Simulation summary

Crystal; Symmetry; measured; Theory; Remark; Volume [Å³ per atom]
TiVMo₂Pd₂; Imma; -; r2SCAN+SOC; -; 15
Hf₃Pd₃Bi₂Sb; P6̄; -; PBEsol; -; 20
Nb₄NiInC₂; P6̄m2; -; r2SCAN; -; 15
CsHO; Cmc2₁; -; PET-MAD-S 1.6 (machine-learned potential); -; 18
FeRu₂B₃; R32; -; HISS; -; 9
AgAlO2; I-42d; AgAlO2 (P63/mmc): volume = 11.09 Å³/atom (diffraction); MACE-MPA-0 (machine-learned potential); -; 13
CsKS; P4/nmm; -; HSE06; -; 36
SrAg₂AlSe₄; I222; -; PET-OMAD-S (machine-learned potential); -; 24
Au₃CuIn₂Sn₆; P3̄m1; -; r2SCAN+D3(BJ); -; 24
RhPt₃Pd₃; R3̄; -; SevenNet-0 (machine-learned potential); -; 15
Sc₅Pd₄Zn; P4/mmm; -; r2SCAN; -; 18
TiIrGe; Pnma; -; PET-MAD-S 1.6 (machine-learned potential); -; 15
In₃AsS₃; Cm; -; r2SCAN+rVV10; -; 27
Cs₂CdF₄; I4/mmm; -; HSE06; -; 22
Ge₇Sb; R3m; -; HSE06; doubtful; 20
Ru₂Ir₃Zn; P4/mmm; -; PET-OMAD-S (machine-learned potential); -; 14